At the HSE06+D3(BJ) level, Ga2SnSi3O11 in P1 (on the lattice of Al2SnSi3O11) shows a calculated smallest direct gap of 4.394 eV.
At the HSE06 level, rhombohedral Pt₃Mn₄ in R3 (under 5 GPa) (remark: not the ground state) shows a calculated band gap of 0.00 eV.
At the LDA level, monoclinic HfZrW₂C₂N₂ in C2/m (remark: doubtful: it includes the strain energy of another functional's geometry) shows a formation energy of -0.75 eV/atom.
At the r2SCAN level, Zr12In2BiAs in Fm-3 shows a density of 7.527 g/cm³, a mean distance to the nearest neighbour of 2.890 Å, a lattice constant a of 11.24 Å and a mean distance from the As site to its 12 nearest neighbours of 3.039 Å.
At the HSE06 level, hexagonal CdSc₂HfO₆ in P6̄m2 shows a density of states within about 0.2 eV of the Fermi level of 0.057 states/eV per atom.
According to mBJ, CuCr4AlSe8 in F-43m has a largest spin moment on one atom of 2.849 μB.
Experimentally, unstrained SnO2 (rutile, P42/mnm) has a band gap of 3.8 eV (powder, UV-vis-NIR diffuse reflectance). According to HSE06, cubic stannic oxide in Pa3̄ (+3.38% shear, axes [110] and [001]) has a calculated smallest direct gap of 2.663 eV, an energy relative to the unstrained cell of 4.909 meV/atom and a shear stress of 4.213 GPa.
According to PBEsol, Li4HF3 in Pm-3m (+1.5% uniaxial strain along [111]) has a calculated band gap of 6.77 eV.
According to HSE06, triclinic MnPd₄Ag in P1̄ (using the MnPd₄Cu cell parameters) has a calculated band gap of 0.00 eV.
Measurements on IrS2 (Pnma) find a formation enthalpy of -144.8 kJ/mol (298 K). According to RPA@r2SCAN, tetragonal iridium(IV) sulfide in P4₂/mnm has a formation energy of -0.27 eV/atom.
At the PBEsol level, LaGeBi2 in P4/mmm shows a bulk modulus of 63 GPa.
According to revTPSS, monoclinic Ge₄SiC₅ in Cm (+1% [010] uniaxial strain) (remark: doubtful) has a density of states within about 0.2 eV of the Fermi level of 0.105 states/eV per atom.
According to PBEsol, monoclinic La₆AgAuO₁₂ in C2/m has a calculated smallest direct gap of 1.233 eV.
At the MACE-MPA-0 (machine-learned potential) level, VMo5Si2 in P-4m2 shows an elastic constant C44 of 107.3 GPa, a Poisson's ratio (Hill average) of 0.302, a longitudinal speed of sound in a polycrystal of 7.114 km/s, a transverse speed of sound in a polycrystal of 3.790 km/s and an elastic Debye temperature of 515.5 K.
At the PBEsol level, monoclinic Al₃GaBP₅ in Cm (uniaxial [001] strain of +2%, laterally clamped) shows an electron effective mass of 0.33 m_e.
According to PET-OMAD-S (machine-learned potential), tetragonal sodium lanthanum titanate in P4/mmm has a volume of 11.6 Å³/atom.
At the r2SCAN level, orthorhombic Ti₂Mg₃Al₃ in Pmmm shows a density of states within about 0.2 eV of the Fermi level of 0.451 states/eV per atom.
According to PBEsol, tetragonal Mo₈Sn in I4/mmm has a formation energy of 0.30 eV/atom.
At the AM05+U+SOC level, tetragonal NdCuSi in P4/nmm shows a magnetic moment of 1.09 μB/atom.
At the rVV10 level, Ar in Fm-3m (at 4 GPa) (remark: doubtful) shows a hole mass (harmonic mean over directions) of 1.493 m_e.
At the rVV10 level, monoclinic C₈H₄N₂S₂ in P2₁/c (remark: doubtful) shows an electron effective mass of 4.38 m_e.
At the r2SCAN level, Na4NiO4 in C2/m shows a magnetic moment of 0.22 μB/atom.
At the LDA level, L12 TiCo₃ shows a density of states within about 0.2 eV of the Fermi level of 1.369 states/eV per atom, a mean Fermi velocity of 2.413 10⁵ m/s and a largest spin moment on one atom of 0.000 μB.
At the HISS level, trigonal Sc₃Ni₂Cu in P3̄m1 ((0001) in-plane biaxial strain of -2.4%) shows a calculated band gap of 0.00 eV.